[optB88-vdW] ordered W0.75Mo0.25Te2 [P-6m2]: energy of formation = -0.08 eV/atom
[PET-MAD-S 1.6 (machine-learned potential)] As1 Cu3 P1 [Cmme]: bulk modulus = 100 GPa
[r²SCAN] Sr2Y2Fe4O11 [Cmmm]: net moment = 0.00 μB/atom
[r²SCAN] magnesium hydride [Pa-3]: volume = 9.1 Å³/atom; vs observed: MgH2 (P42/mnm): volume = 10.27 Å³/atom (diffraction)
[GGA-PBEsol] zinc zirconate [R3c]: volume = 11.6 Å³/atom
[rev-vdW-DF2] Ge1 Sb2 Se4, freestanding sheet (remark: doubtful: the gap is so narrow that the bands may be crossed or inverted): calculated band gap = 0.06 eV
[r²SCAN] lanthanum scandate [P3m1] (remark: doubtful: it includes the strain energy of another functional's geometry): energy of formation = -3.59 eV/atom
[GGA-PBEsol] Nb1 O6 Pb2 Sb1 [Amm2]: lattice constant a = 6.029 Å, lattice constant b = 3.976 Å, lattice constant c = 12.97 Å, density = 7.746 g/cm³, mean distance to the nearest neighbour = 2.062 Å, shortest distance from Sb to its first shell of neighbours = 2.014 Å
[r²SCAN] BiSBr, sheet: mean electron mass = 0.15 m_e
[GGA-PBEsol] ordered ZnSn0.5Si0.5O3 [R3], +0.8% (0001) biaxial strain: volume = 10.3 Å³/atom
[r²SCAN+D3(BJ)] Al1 B1 N2 [Pmm2]: mean electron mass = 0.47 m_e
[PET-OMAD-S (machine-learned potential)] ordered CdTe0.75Se0.25 [P-43m], -3% (111) biaxial strain: lowest optical phonon at the zone centre (negative if imaginary) = 27.46 cm⁻¹